DFT results

With HSE, we obtain for the Y₁₅GdO₂₄ (110) surface (#5) (terminated by YO₂ over O, from the bulk band edges) an ionization energy of 5.89 eV. Calculations on the InCu₄Gd (100) surface (#216) (terminated by half a plane of Gd over 2 Cu) with r²SCAN yield a tensile surface stress averaged over directions of 1.6 N/m. Calculations on perovskite TiYO₃ (#62) with r²SCAN+U yield a magnetic moment of 0.20 μB per atom. Experiment gives it a saturation moment per atom of 0.16 μB (orthorhombic GdFeO3-type perovskite, single crystal, magnetometry). With r²SCAN, we obtain for the orthorhombic perovskite OsSrO₃ (100) surface (terminated by 2 O over Sr) a moment within spheres of topmost atoms (Os) of 0.50 μB. With r²SCAN+rVV10, we obtain for the C₅H₉Cl₅MoNO₂ (100) surface (#4) (terminated by H over H, half a plane of H, 2 C, half a plane of H, OH and Cl) a surface energy of 0.17 J/m². Calculations on the W₃Si₄ (110) surface (#139) (terminated by W₃Si₄ over W₃Si₄) with r²SCAN yield a surface energy of 2.39 J/m². Calculations on S vacancy in Ga4Se3S (P63mc) with r²SCAN+rVV10 with HSE06 band edges yield a transition level above valence band (0/-1) of 1.14 eV, a transition level below conduction band (0/-1) of 0.84 eV, a transition level above valence band (-1/-2) of 1.20 eV and a transition level below conduction band (-1/-2) of 0.78 eV. Calculations on an O interstitial (Oᵢ) in BaCl₂·H₂O (#62) with r²SCAN with HSE06 band edges yield an emission width at 300 K (electron capture at charge +1) of 0.69 eV. Calculations on the luzonite-type Ga₀.₇₅Al₀.₂₅As (110) surface (terminated by Ga₂As₂ over GaAlAs₂, from the bulk band edges) with r²SCAN yield an ionization energy of 5.28 eV. Calculations on Nb₂MnS₆ (#12) with r²SCAN+rVV10 yield a volume of 19.5 Å³ per atom. With r²SCAN with HSE06 band edges, we obtain for an O interstitial (Oᵢ) in NdI₃O₉ (#14) (chemical potentials set by the host's decomposition products) a formation energy with Fermi level in mid gap of 1.50 eV. Calculations on the (111) surface of BaCu3InS4 (Ama2) (ending in Cu over S and, on the other side, ending in Cu over 2 S) with r²SCAN yield a mean surface energy of 0.52 J/m² and a mean tensile surface stress averaged over directions of 0.8 N/m. With r²SCAN+rVV10, we obtain for MnPSe₄ (#12) a layer thickness between outermost nuclei of 2.83 Å, a layer spacing in the crystal of 5.98 Å and a shortest contact between layers of 3.73 Å. With r²SCAN+rVV10, we obtain for the (10-11) surface of CdIn4Sb4Se (R3m) (ending in half a plane of Sb over In and Se and, on the other side, ending in half a plane of Sb over In, Sb and In) a mean surface energy of 0.67 J/m² and a mean tensile surface stress averaged over directions of 0.6 N/m. With r²SCAN+rVV10, we obtain for a neutral Ti vacancy (VTi) in TiGeTe₆ (#12) (Ti-rich growth conditions) a formation energy of 4.03 eV. With r²SCAN, we obtain for the Cu₃YO₄ (111) surface (#223) (terminated by Cu₃O₄ over Y) a work function of 4.99 eV. Calculations on Ce2OSBr2 (Pmc21) with HSE yield a computed layer band gap of 2.57 eV. Calculations on the Heusler SnTiPd₂ (100) surface (#225) (terminated by half a plane of Pd over TiSn) with r²SCAN yield a tensile surface stress averaged over directions of 2.2 N/m. With r²SCAN with HSE06 band edges, we obtain for F vacancy in RbZnBe3F9 (P-6c2) (site 12l at 0.08 0.42 0.12) a zero phonon line (hole capture at charge 0) of 6.32 eV, a relaxation energy (hole capture at charge 0) of 2.96 eV, a mean phonon energy (hole capture at charge 0) of 58 meV, a lower bound on the Huang Rhys factor (hole capture at charge 0) of 51.4, a classical barrier to nonradiative capture (hole capture at charge 0) of 0.95 eV and an emission peak if radiative (hole capture at charge 0) of 3.36 eV. With r²SCAN with HSE06 band edges, we obtain for an As vacancy (VAs) in tetragonal As₂O₅ (4a position with (x, y, z) = (0.1, 0.1, 0)) a unpaired electrons (charge -5) of 0.00. With HSE, we obtain for the S-Mg pair (SO–MgHf) in monoclinic HfO₂ (#14) (remark: Mg_Hf–S_O(+4) may not be converged) a transition level above valence band (+4/+2) of 1.33 eV and a transition level below conduction band (+4/+2) of 4.35 eV. Calculations on the In₅Ba₅O₁₂ (010) surface (#2) (terminated by half a plane of InO over BaO) with r²SCAN yield a surface energy of 0.57 J/m². With r²SCAN+rVV10, we obtain for the Ca₅GeSe₆ (111) surface (#12) (terminated by Ca₂Se₂ over CaGeSe₂, from the bulk band edges) an electron affinity of 2.34 eV. With r²SCAN+rVV10 with HSE06 band edges, we obtain for Mg on Al's site in Mg2Al2Se5 (P-3m1) (in the growth that favours it most) (remark: further charges may be stable) a formation energy with Fermi level in mid gap of -0.33 eV. With HSE, we obtain for a F interstitial (Fᵢ) in tetragonal LaOF (#129) (remark: further charges may be stable) a transition level above valence band (0/-1) of 0.69 eV and a transition level below conduction band (0/-1) of 5.67 eV. With r²SCAN, we obtain for the NiScB₄ (010) surface (#55) (terminated by B over B and Sc) a tensile surface stress averaged over directions of 2.0 N/m. With r²SCAN, we obtain for the dilute limit of Si doping in InCo₂Zr₂ (#127) (remark: it replaces Co) a heat of solution at saturation of 0.47 eV and a change of volume of 2.9 Å³ per solute atom. With r²SCAN, we obtain for the vacancy-As pair (VN–AsN) in wurtzite GaN a lowest energy found relative to the nearest pair (charge +3, 4.5 Å apart) of 0.53 eV. With r²SCAN, we obtain for the hcp Er (10-11) surface (terminated by Er over Er) (remark: 4f moments left out) a moment within spheres of topmost atoms (Er) of 0.29 μB. With r²SCAN, we obtain for the ordered Sn₀.₅Ge₀.₅ (10-11) surface (#186) (terminated by Sn over Ge) a mean surface energy of 0.91 J/m² and a mean tensile surface stress averaged over directions of 0.9 N/m. With HSE06 on a learned potential's paths, we obtain for O vacancy (V_{O}) diffusion in WIn₆O₁₂ (#148) (ion charge: -2, path: the easiest) a migration barrier of 0.92 eV. Calculations on a Be-for-B substitution (BeB) in Na₈CsB₂₁O₃₆ (#82) (2c lattice site at (0, 0.5, 0.25) in reduced coordinates) with r²SCAN with HSE06 band edges (remark: further charges may be stable) yield a zero phonon line (electron capture at charge 0) of 4.44 eV, a relaxation energy (electron capture at charge 0) of 1.53 eV, a mean phonon energy (electron capture at charge 0) of 116 meV, a classical barrier to nonradiative capture (electron capture at charge 0) of 1.39 eV, an emission peak if radiative (electron capture at charge 0) of 2.91 eV and an emission width at 300 K (electron capture at charge 0) of 1.00 eV.